DFT results

formula, symmetry, system, method, remark, result, lab value
Zn2CdTe3, "Cmc21, no. 36", -, LDA, without LO-TO splitting, highest phonon wavenumber at q = 0 (without LO–TO splitting) 199 cm-1, -
HfSiC2, "P3m1, no. 156", -, PBEsol+SOC, -, theoretical smallest direct gap 1.254 eV, -
Ga3AsSb2, P-3m1, -, r²SCAN, -, mean atomic volume 22.1 Å^3/atom, -
graphite (carbon), "P63/mmc, no. 194", initialized in the P63/mmc phase, LDA, -, mean atomic volume 8.6 Å^3/atom, volume = 8.82 Å³/atom (diffraction)
Sc3TlIn2Te6, "C2/m, no. 12", -, BEEF-vdW, -, mean atomic volume 32.6 Å^3/atom, -
Au4Pd3, I4/mmm, -, PBEsol, -, elastic modulus C44 63.85 GPa; VRH Poisson's ratio 0.392; aggregate compressional wave velocity V_P 3.860 km s⁻¹; transverse sound velocity v_t of the polycrystalline aggregate 1.629 km s⁻¹; θ_D from elastic constants 218.1 K, -
CaMg2N2, P-3m1, "-2.25% uniaxial strain along [0001], other dimensions held", CHGNet 0.3.0 (machine-learned potential), -, strain-induced change in total energy 2.468 meV/atom; uniaxial stress (tension positive) -2.574 GPa, -
K2SnMg2Te4, "C2/m, no. 12", lattice parameters set to Tl2SnMg2Te4 values, HSE06, -, lowest zone-center optical phonon frequency (negative if imaginary) 30.78 cm-1, -
YGaF6, "R-3, no. 148", lattice parameters set to InGaF6 values, r²SCAN, -, static dielectric constant κ 7.4, -
Cd5Mn3Se4Te4, "R3m, no. 160", lattice parameters set to Cd5Zn3Se4Te4 values, PBEsol, -, N(E) within ~0.4 eV of E_F 0.235 states/eV per atom; spin polarisation in the vicinity of the Fermi level -80.25 %; maximum spin magnetic moment on a single atom 4.373 μB, -
RuCuZn2, "Fm-3m, no. 225", -, HSE06, -, formation enthalpy -0.06 eV atom⁻¹, -
Mg2HfZr7Zn2, I4mm, +3% uniaxial strain along [001], MS1, -, mean atomic volume 21.8 Å^3/atom, -